olivine LiFePO<sub>4</sub> by PET-OMat-S (machine-learned potential) (remark: not the ground state) → atomic volume 10.8 A^3/atom; vs experiment: volume = 10.39 Å³/atom (293 K, diffraction)
Ti<sub>2</sub>NbMoN<sub>4</sub> in No. 156 by PBE → atomic volume 10.2 A^3/atom
RbPb<sub>2</sub>PBr<sub>2</sub> in No. 187, -1% biaxial strain in the (0001) plane by PET-MAD-S 1.6 (machine-learned potential) → atomic volume 31.9 A^3/atom
Cs<sub>2</sub>AgSbI<sub>6</sub> in No. 123, at 2 GPa by PET-OMat-S (machine-learned potential) → atomic volume 41.2 A^3/atom